Q: What does DFT (PBE) give for W3Be (Pm-3n)?
A: The calculated band gap is 0.0 eV.

Task: estimate the HSE06 hybrid DFT result for HgAgAsSe₃ (Cc).
Answer: calculated band gap 1.5 eV

Q: What does HSE06 hybrid DFT give for Lu₂Ca₂O₅ (Cmcm)?
A: The calculated band gap is 5.1 eV.

Task: estimate the HSE06 hybrid DFT result for AgCsI₂ (I-42d).
Answer: calculated band gap 2.8 eV

Task: estimate the HSE06 hybrid DFT result for MnRbAs (P4/nmm).
Answer: calculated band gap 1.6 eV

Task: estimate the HSE06 hybrid DFT result for PON (P41).
Answer: calculated band gap 7.2 eV

Task: estimate the HSE06 hybrid DFT result for Ba₂Si₅Se₁₂ (P1).
Answer: calculated band gap 2.5 eV

Q: What does r²SCAN+U give for Mn₂CoF₆ (C2/m)?
A: The calculated band gap is 3.3 eV.

Task: estimate the HSE06 hybrid DFT result for Ag₂RbCl₃ (Cmc2₁).
Answer: calculated band gap 3.4 eV

Task: estimate the DFT (PBE) result for UBaKTe₃ (C2/m).
Answer: calculated band gap 0.0 eV

Task: estimate the HSE06 hybrid DFT result for TaLaSrO₅ (Cmc2₁).
Answer: calculated band gap 4.6 eV

Q: What does HSEsol give for Tl₃BO₃ (thallium(I) orthoborate) (P6₃/m)?
A: The calculated band gap is 1.9 eV.

Q: What does r2SCAN meta-GGA give for Pt₂CoNaO₆ (P6₃/mcm)?
A: The calculated band gap is 1.9 eV.

Task: estimate the r²SCANh result for Ba3ZnTa2O9 (P63/mmc).
Answer: calculated band gap 4.9 eV

Task: estimate the r2SCAN meta-GGA result for TiAlKO₄ (I-4).
Answer: calculated band gap 5.2 eV

Task: estimate the r²SCAN+rVV10 result for VMnCsSe₃ (Cmcm).
Answer: calculated band gap 0.1 eV

Q: What does HSE06 hybrid DFT give for BiAgBa (P6₃/mmc)?
A: The calculated band gap is 0.0 eV.

Q: What does r2SCAN meta-GGA give for Cs2NiO3 (Cmcm) (no spin)?
A: The calculated band gap is 1.5 eV.

Task: estimate the r2SCAN meta-GGA result for SnNi₄Y (F-43m).
Answer: calculated band gap 0.0 eV

Task: estimate the r2SCAN meta-GGA result for AlMg₃Gd₂ (R-3m).
Answer: calculated band gap 0.0 eV

Q: What does HSE06 hybrid DFT give for zavaritskite (bismuth oxyfluoride)?
A: The calculated band gap is 4.5 eV.
Experimentally, BiOF (P4/nmm) has a band gap of 3.64 eV (optical gap).

Q: What does GW (G₀W₀@r²SCAN) give for BeCd₃S₄ (P6₃mc) (start: r²SCAN)?
A: The calculated band gap is 3.1 eV.

Q: What does HSE06 hybrid DFT give for Tl₂Te₃ (dithallium tritelluride) (C2/c)?
A: The calculated band gap is 0.9 eV.
Experimentally, it has a band gap of 0.7 eV (single crystal, conductivity and Hall effect).

Task: estimate the r2SCAN meta-GGA result for VScB₄ (P6/mmm).
Answer: calculated band gap 0.0 eV

Task: estimate the HSE06 hybrid DFT result for TaLiS₃ (Cmcm).
Answer: calculated band gap 0.7 eV

Task: estimate the r2SCAN meta-GGA result for Cs2Ta4O11 (R-3m).
Answer: calculated band gap 3.8 eV

Q: What does r²SCAN+D3 give for NHCl₄ (P-1)?
A: The calculated band gap is 2.7 eV.

Q: What does r2SCAN meta-GGA give for ScOHF₂ (Pmc2₁)?
A: The calculated band gap is 5.8 eV.

Q: What does HSE06 hybrid DFT give for GaBaSiH (P3m1)?
A: The calculated band gap is 1.0 eV.

Task: estimate the HSE06 hybrid DFT result for Ba4O3I2 (Ibam).
Answer: calculated band gap 4.1 eV

Q: What does HSE06 hybrid DFT give for CaLiAs (P6₃/mmc)?
A: The calculated band gap is 1.7 eV.

Task: estimate the DD-r²SCANH with spin-orbit coupling result for ZrThO₄ (P-4m2).
Answer: calculated band gap 5.0 eV